Crystal  Symmetry  Case  observed  Theory  Remark  Result
tetragonal Al6As5Sb  P-4m2  -  -  r2SCAN meta-GGA  -  lowest zone-center optical phonon frequency (negative if imaginary) 59.11 cm⁻¹; Tr(κ_L)/3 at room temperature 48.37 W/m·K; κ_lat ⊥ c at room temperature 56.94 W/m·K; mean κ_lat of the monoisotopic crystal at room temperature 48.85 W/m·K
monoclinic bismuth selenobromide  P21/m  strained +3.38% in shear between [010] and [100]  unstrained BiSeBr (Pnma): optical gap 1.54 eV (light polarised E perpendicular to c)  B3LYP  -  calculated band-gap energy 2.30 eV
orthorhombic bismuth oxyselenide  Immm  -  Bi2O2Se (I4/mmm): formation enthalpy -437.7 kJ/mol (298 K, temperature dependence of measured decomposition pressure)  r2SCAN meta-GGA  -  enthalpy of formation -0.90 eV atom⁻¹
AsSe  R-3m  -  AsSe (amorphous): optical gap 1.55 eV (298 K, glass; edge at 15% transmission, 0.178 cm thick (absorption about 8 cm-1), optical transmission)  rVV10  -  calculated band-gap energy 0.00 eV
kyawthuite (BiO4Sb)  -  -  highest zone-centre phonon 783 cm⁻¹ (powder, Raman)  r2SCAN meta-GGA  without LO-TO splitting  highest Γ-point phonon frequency 678 cm⁻¹
AuInSb  P3m1  -  -  OFR2  doubtful: it relaxed to a cell whose proportions differ from the given one's by over 8%  mean density of states in a window of roughly ±0.2 eV centred on E_F 0.525 states/eV per atom; mean Fermi speed 9.894 10⁵ m/s
monoclinic CO3Zr4  P2/m  -  -  HSE06 hybrid DFT  -  mean density of states in a window of roughly ±0.2 eV centred on E_F 0.271 states/eV per atom
orthorhombic C2HfSc2  Immm  -  -  r2SCAN meta-GGA  -  volume 15.3 Å³ per atom
trigonal AlN3P3Sb5  P3m1  lattice fixed to that of In5AlN3P3  -  r2SCAN meta-GGA  -  mean density of states in a window of roughly ±0.4 eV centred on E_F 0.331 states/eV per atom
InS  R3m  -  InS (Pnnm): band gap 1.9 eV (single crystal, 300 K, optical measurements)  HSE06+D3(BJ)  -  calculated band-gap energy 1.70 eV
trigonal ordered Zn0.25Cd0.75Te  P3m1  -  -  DFT (PBEsol)  -  Debye temperature Θ_D from the average sound velocity 169.0 K
orthorhombic In2La  Imma  -  -  AM05  -  enthalpy of formation -0.55 eV atom⁻¹
monoclinic ordered Mg0.25Hg0.25Zn0.25Cd0.25Te  Cm  -  -  AM05  -  mixing energy relative to MgHgZn2Te4 and MgHgCd2Te4 in the Cm structure 5.089 meV/atom
Ta2SiGe  P2/m  -  -  LDA (VWN)  -  mean density of states in a window of roughly ±0.2 eV centred on E_F 0.424 states/eV per atom; mean Fermi speed 7.501 10⁵ m/s
bismuthinite (bismuth sulfide)  -  under uniaxial strain of -1.6% in the [001] direction  -  PET-OMat-S+D3(BJ) (machine-learned potential)  -  lowest zone-center optical phonon frequency (negative if imaginary) 35.85 cm⁻¹
monoclinic AuBr4Tl  C2/m  (010) plane strained biaxially by -2.25%, remaining dimensions unchanged  -  CAM-B3LYP  -  calculated band-gap energy 3.85 eV